DFT results

With PBEsol, we obtain for Fe15Ir (Pm-3m, #221) a majority-spin plasma energy of 3.0 eV, a majority-spin density of states at the Fermi level of 0.65 per eV per atom, a majority-spin electron–phonon coupling constant λ of 0.27, a majority-spin transport electron-phonon coupling constant of 0.29, a Drude plasma energy ħω_p in the minority-spin channel of 3.3 eV and a N(EF) for minority spin of 0.25 per eV per atom.
With r2SCAN, we obtain for Li2Sm2Ge3 (Cmcm) an a-axis plasma energy of 2.4 eV, a plasma frequency along the b axis of 1.4 eV and a ħω_p,c of 2.2 eV.
Calculations on HfGeSe (P4/nmm) with PBEsol+SOC yield a plasma energy ħω_p of 2.5 eV, a ⟨v_F²⟩^(1/2) of 0.57 ×10⁶ m/s, a D(EF) including both spins of 0.13 per eV per atom, an Eliashberg coupling constant λ of 0.14, a transport EPC parameter of 0.15 and a phonon energy at which the cumulative transport electron-phonon coupling reaches half its total of 20 meV.
Calculations on NaZr2AsTe2 (R-3m) with PBEsol+SOC yield an a-axis plasma energy of 3.4 eV and a ħω_p,c of 0.97 eV.
With r2SCAN, we obtain for NiCu2Zn (P4/mmm, #123) an a-axis plasma energy of 6.6 eV and a ħω_p,c of 4.5 eV.
With r2SCAN, we obtain for BaRhCuZn (R3m, #160) an a-axis plasma energy of 5.0 eV and a ħω_p,c of 2.8 eV.
Calculations on ThRhSn (P-62m, #189) with r2SCAN yield a plasma energy ħω_p of 2.1 eV, a ⟨v_F²⟩^(1/2) of 0.42 ×10⁶ m/s, an ω_log of 9.6 meV, a coupling-weighted RMS phonon energy of 11 meV, a λ⟨ω²⟩ of 24 meV² and a phonon energy at 50% of the integrated e-ph coupling strength λ of 9.4 meV.
With r2SCAN, we obtain for Mo3B (Cmcm, #63) an a-axis plasma energy of 3.9 eV, a plasma frequency along the b axis of 4.2 eV and a ħω_p,c of 5.0 eV.
Calculations on La3Pd4Si4 (Immm, #71) with r2SCAN yield a plasma energy ħω_p of 3.5 eV, a ⟨v_F²⟩^(1/2) of 0.37 ×10⁶ m/s, a D(EF) including both spins of 0.71 per eV per atom, an Eliashberg coupling constant λ of 0.73, a transport EPC parameter of 0.77 and a phonon energy at which the cumulative transport electron-phonon coupling reaches half its total of 12 meV. Experimentally, it has an electron–phonon coupling constant of 0.52 (polycrystal, by McMillan's formula, McMillan formula with mu* = 0.13).
With r2SCAN, we obtain for NdRhSi3 (I4mm, #107) an a-axis plasma energy of 4.6 eV and a ħω_p,c of 3.9 eV.
Calculations on Hf5Ge3 (P63/mcm, #193) with r2SCAN yield a plasma energy ħω_p of 3.1 eV, a ⟨v_F²⟩^(1/2) of 0.44 ×10⁶ m/s, a D(EF) including both spins of 0.35 per eV per atom, an Eliashberg coupling constant λ of 0.28, a transport EPC parameter of 0.29 and a phonon energy at which the cumulative transport electron-phonon coupling reaches half its total of 13 meV.
With r2SCAN, we obtain for Sc3Ge2S (Immm, #71) a plasma energy ħω_p of 3.7 eV, a ⟨v_F²⟩^(1/2) of 0.51 ×10⁶ m/s, a D(EF) including both spins of 0.40 per eV per atom, an Eliashberg coupling constant λ of 0.33, a transport EPC parameter of 0.35 and a phonon energy at which the cumulative transport electron-phonon coupling reaches half its total of 20 meV.
With r2SCAN, we obtain for CaCu5-type SrCu5 (P6/mmm, #191) a plasma energy ħω_p of 5.9 eV, a ⟨v_F²⟩^(1/2) of 0.67 ×10⁶ m/s, an ω_log of 14 meV, a coupling-weighted RMS phonon energy of 16 meV, a λ⟨ω²⟩ of 76 meV² and a phonon energy at 50% of the integrated e-ph coupling strength λ of 15 meV.
With PBEsol, we obtain for NiTa3S6 (P6322) a spin-resolved plasma frequency ωp (each spin) of 1.4 eV, a per-spin electronic density of states D(EF) of 0.19 per eV per atom, a λe-ph (spin-up and spin-down carriers, each) of 0.37 and an electron–phonon transport coupling constant λtr for carriers of either spin of 0.41.
Calculations on Pt2Al3 (P-3m1, #164) with r2SCAN yield a plasma energy ħω_p of 5.5 eV, a ⟨v_F²⟩^(1/2) of 1.06 ×10⁶ m/s, an ω_log of 21 meV, a coupling-weighted RMS phonon energy of 28 meV, a λ⟨ω²⟩ of 130 meV² and a phonon energy at 50% of the integrated e-ph coupling strength λ of 20 meV.
With r2SCAN, we obtain for Ni3Ti-type TiPd3 a plasma energy ħω_p of 2.3 eV, a ⟨v_F²⟩^(1/2) of 0.29 ×10⁶ m/s, an ω_log of 18 meV, a coupling-weighted RMS phonon energy of 20 meV, a λ⟨ω²⟩ of 91 meV² and a phonon energy at 50% of the integrated e-ph coupling strength λ of 19 meV.